r2SCAN+D3(BJ) predicts that HfZrSe3Te [P3m1, trigonal] (-2.25% [1-100] uniaxial strain, lateral dimensions fixed) has a lowest zone-center optical phonon frequency (negative if imaginary) of 22.48 cm^-1.
LDA gives CuSiAsTe [R3m, rhombohedral] a lowest zone-center optical phonon frequency (negative if imaginary) of 46.53 cm^-1.
rev-vdW-DF2 gives MgBr2 [R-3m, rhombohedral] a lowest zone-center optical phonon frequency (negative if imaginary) of 91.89 cm^-1, a direction-averaged lattice contribution to the thermal conductivity at 300 K of 4.090 W/(m K), a κL perpendicular to c at 300 K of 5.691 W/(m K) and a direction-averaged lattice contribution to the thermal conductivity at 300 K with every element isotopically pure of 4.126 W/(m K).
HSE06 predicts that TiAuZnAl [Pmmm, orthorhombic] (fixed TiAuZnGa cell) has a lowest zone-center optical phonon frequency (negative if imaginary) of 93.93 cm^-1.
Experimentally, unstrained AlSb (F-43m) has a thermal conductivity of 57 W/(m K) (300 K, handbook value). Experimentally, unstrained AlSb (zincblende, F-43m) has a thermal conductivity of 0.56 W/(cm K) (polycrystal, 300 K, large grain) and a thermal conductivity of 57 W/(m K) (298 K). r²SCAN predicts that wurtzite AlSb (-2.25% (0001) biaxial strain) has a lowest zone-center optical phonon frequency (negative if imaginary) of 50.11 cm^-1, a direction-averaged lattice contribution to the thermal conductivity at 300 K of 47.23 W/(m K), a κL perpendicular to c at 300 K of 46.86 W/(m K), a c-axis lattice thermal conductivity at 300 K of 47.98 W/(m K) and a direction-averaged lattice contribution to the thermal conductivity at 300 K with every element isotopically pure of 48.55 W/(m K).
r²SCAN predicts that MoP [P-6m2] (+2.25% shear strain between [11-20] and [1-100]) has a lowest zone-center optical phonon frequency (negative if imaginary) of 397.0 cm^-1, an electron-phonon interaction constant lambda of 0.283 and an electronic mean free path at T = 300 K of 10.53 nm.
r²SCAN predicts that Sn2Hg2ZnS5 [R3m, rhombohedral] has a lowest zone-center optical phonon frequency (negative if imaginary) of -26.11 cm^-1.
SevenNet-l3i5 (machine-learned potential) gives Na2Au2SnPbO4 [C2, monoclinic] (remark: doubtful: it relaxed to a cell whose proportions differ from the given one's by over 8%) a lowest zone-center optical phonon frequency (negative if imaginary) of 61.36 cm^-1.